## orthorhombic Cs$_3$Ga$_2$AsSe$_3$ (Pnma, No. 62)
r2SCAN+rVV10 results
calculated VBM–CBM gap: 1.78 eV

## tetragonal Pd$_2$CuAg (P4/mmm, No. 123)
r²SCAN results
calculated VBM–CBM gap: 0.00 eV

## cubic LiAlC (F$\bar{4}$3m, No. 216)
PBE0 results
calculated VBM–CBM gap: 2.22 eV

## monoclinic Y$_7$Co$_8$O$_{24}$ (Cm, No. 8)
HSE06 results
calculated VBM–CBM gap: 2.24 eV

## BiNb3O9 (P21/m)
HSE06 results
calculated VBM–CBM gap: 3.44 eV

## orthorhombic Cs$_6$Ag$_3$Ta$_2$AsTe$_4$S$_8$ (Fddd, No. 70)
HSE06 results
calculated VBM–CBM gap: 0.37 eV

## TaVSiO7 (P213)
r²SCAN results
calculated VBM–CBM gap: 3.42 eV

## rhombohedral Ba$_6$MnNb$_4$O$_{18}$ (R$\bar{3}$m, No. 166)
HSE06 results
calculated VBM–CBM gap: 3.22 eV

## rhombohedral Zn$_{16}$PdTi$_{15}$O$_{48}$ (R3, No. 146)
r2SCANh results
calculated VBM–CBM gap: 3.37 eV

## triclinic Pb$_8$Cr$_7$OsO$_{32}$ (P1, No. 1)
G0W0 with spin-orbit coupling results
calculated VBM–CBM gap: 1.40 eV

## Be4Se3S (I-42m)
HSE06 results
calculated VBM–CBM gap: 3.46 eV

## tetragonal In$_3$GaN$_4$ (I$\bar{4}$2m, No. 121)
DD-RSH-CAM with spin-orbit coupling results
calculated VBM–CBM gap: 0.87 eV

## tetragonal BeAl$_2$SiN$_4$ (I$\bar{4}$2m, No. 121)
r2SCAN+rVV10 results
calculated VBM–CBM gap: 4.00 eV

## Cs2CaH2F2 (I4/mmm)
HSE06 results
calculated VBM–CBM gap: 4.59 eV

## Gd4IrTe3 (P21/m)
r2SCAN+rVV10 results
calculated VBM–CBM gap: 0.00 eV

## orthorhombic Ca$_2$RuO$_4$ (Pbca, No. 61)
HSE06 results
calculated VBM–CBM gap: 2.02 eV

## monoclinic Se$_2$S (C2, No. 5)
HSE06 results
calculated VBM–CBM gap: 2.05 eV

## monoclinic Nb$_3$O$_7$ (P2$_1$/m, No. 11)
HSE06 results
calculated VBM–CBM gap: 0.00 eV

## tetragonal LiTcO$_2$F$_4$ (P$\bar{4}$2$_1$m, No. 113)
HSE06 results
calculated VBM–CBM gap: 4.18 eV

## olivine-type Mg$_2$GeSe$_4$
HSE06 results
calculated VBM–CBM gap: 2.41 eV
experiment: band gap = 2.02 eV (orthorhombic, single crystal)

## Hg$_2$Ta$_2$O$_7$ pyrochlore
HSE06 results
calculated VBM–CBM gap: 2.12 eV
experiment: band gap = 1.8 eV

## Rb2GdScO4 (Pbcn)
HSE06 results
calculated VBM–CBM gap: 5.12 eV

## BeSiP2 (I-42d)
DD-r2SCANH results
calculated VBM–CBM gap: 2.01 eV

## trigonal Cd$_5$Te$_4$Se (P3m1, No. 156)
HSE06 results
calculated VBM–CBM gap: 1.17 eV
experiment: Cd5Te4Se (alloy, F-43m): band gap = 1.43 eV (photoluminescence)